{"compound": "tetragonal MoO₂", "system": "under +1.2% shear between [110] and [001]", "method": "r²SCAN", "calculated band gap [eV]": 0.00}
{"compound": "rhombohedral BaIr₂Cu", "space_group": "#160", "system": "-3.6% biaxial strain parallel to (0001)", "method": "HSE12s+SOC", "calculated band gap [eV]": 0.00}
{"compound": "trigonal Hg₄SSeTe₂", "space_group": "#156", "method": "HSE06", "calculated band gap [eV]": 0.00}
{"compound": "rhombohedral Mg₃Zr₂", "space_group": "#166", "method": "OFR2", "calculated band gap [eV]": 0.00}
{"compound": "monoclinic Cs₄AuCuAs₂", "space_group": "#12", "system": "-0.75% uniaxial deformation along [100]", "method": "HISS", "calculated band gap [eV]": 1.71}
{"compound": "rhombohedral Co₄P₄SeS₃", "space_group": "#146", "system": "-1.2% biaxial strain parallel to (101̄0)", "method": "HSE06", "calculated band gap [eV]": 1.90}
{"compound": "orthorhombic InB₄As₅", "space_group": "#44", "method": "HSE06", "calculated band gap [eV]": 0.43}
{"compound": "orthorhombic Ga₂Al₂N₃P", "space_group": "#35", "method": "PBEsol+SOC", "calculated band gap [eV]": 0.20}
{"compound": "CsAlC2S6", "space_group": "R-3", "method": "DD-RSH-CAM", "calculated band gap [eV]": 2.58}
{"compound": "rhombohedral PbAs₂Te₄", "space_group": "#166", "method": "HSE06", "calculated band gap [eV]": 0.78}
{"compound": "MgHg3S3Se", "space_group": "R3m", "system": "on the lattice of CdHg3S3Se", "method": "HSE06", "calculated band gap [eV]": 0.46}
{"compound": "Ca3PbS4", "space_group": "P4/mmm", "system": "at 6 GPa", "method": "LDA", "calculated band gap [eV]": 0.76}
{"compound": "orthorhombic BaZrO₃", "space_group": "#74", "method": "DD-RSH-CAM", "calculated band gap [eV]": 5.78, "measured": "BaZrO3 (perovskite, Pm-3m): band gap 5.0 eV (powder, optical spectroscopy)"}
{"compound": "monoclinic GaAl₃N₂P₂", "space_group": "#6", "method": "revM06", "calculated band gap [eV]": 3.03}
{"compound": "Ti4PtLi", "space_group": "P4/mmm", "system": "-0.8% biaxial strain in the (110) plane", "method": "GGA-PBEsol", "calculated band gap [eV]": 0.00}
{"compound": "hexagonal FrCdCl₃", "space_group": "#194", "method": "rev-vdW-DF2", "calculated band gap [eV]": 3.55}
{"compound": "monoclinic K₂HfCl₂I₄", "space_group": "#12", "method": "PBEsol+SOC", "calculated band gap [eV]": 1.99}
{"compound": "cubic GaSb", "method": "HSE06", "calculated band gap [eV]": 0.78, "measured": "band gap 0.7 eV (sphalerite)"}
{"compound": "rhombohedral GeC", "space_group": "#166", "method": "PBEsol+D3(BJ)", "calculated band gap [eV]": 0.33}
{"compound": "hexagonal YNi₂Al", "space_group": "#194", "method": "MS-B86bl", "calculated band gap [eV]": 0.00}
{"compound": "tetragonal NiCuIn₄", "space_group": "#123", "system": "keeping the NiAgIn₄ lattice", "method": "HSE06", "calculated band gap [eV]": 0.00}
{"compound": "CaMg2NBi", "space_group": "P4/mmm", "system": "on the lattice of CaMg2NSb", "method": "HSE06", "calculated band gap [eV]": 0.18}
{"compound": "ZrTi2Se6", "space_group": "R-3", "method": "r²SCAN+rVV10", "calculated band gap [eV]": 0.00}
{"compound": "orthorhombic SiO₂", "space_group": "#62", "method": "HSE06", "calculated band gap [eV]": 8.21, "measured": "SiO2 (amorphous, fused silica): band gap 9.0 eV (298 K)"}
{"compound": "orthorhombic Zn₂GeO₄", "space_group": "#74", "method": "HSE06", "calculated band gap [eV]": 3.23, "measured": "Zn2GeO4 (R-3): band gap 4.9 eV (300 K)"}
{"compound": "monoclinic SrPbHf₂S₂O₄", "space_group": "#8", "method": "DD-r²SCANH", "calculated band gap [eV]": 3.41}
{"compound": "HfTe", "space_group": "P-6m2", "system": "at 8 GPa", "method": "HSE12s", "calculated band gap [eV]": 0.00}
{"compound": "cubic NiSb₂", "space_group": "#225", "method": "HSE06", "calculated band gap [eV]": 0.00}
{"compound": "monoclinic NaAuBaTeSe", "space_group": "#3", "method": "DSH", "calculated band gap [eV]": 3.26}
{"compound": "chalcopyrite ZnSiN₂", "method": "HSE06", "calculated band gap [eV]": 4.58}
{"compound": "CuMoO₄-III", "system": "-1.5% biaxial strain parallel to (010)", "method": "GGA-PBEsol", "remark": "not the ground state", "calculated band gap [eV]": 0.00}
{"compound": "monoclinic PbCd₂SeTe₂", "space_group": "#8", "method": "GGA-PBEsol", "calculated band gap [eV]": 1.19}